Simulation summary

Within r²SCAN, tetragonal UBiTe [P4/nmm] is found to have a net spin moment of 0.9 Bohr magnetons per atom. As measured, UBiTe (P4/nmm) has a saturation moment per atom of 0.7333 μB (single crystal, along c, 2 K, VSM magnetisation against field).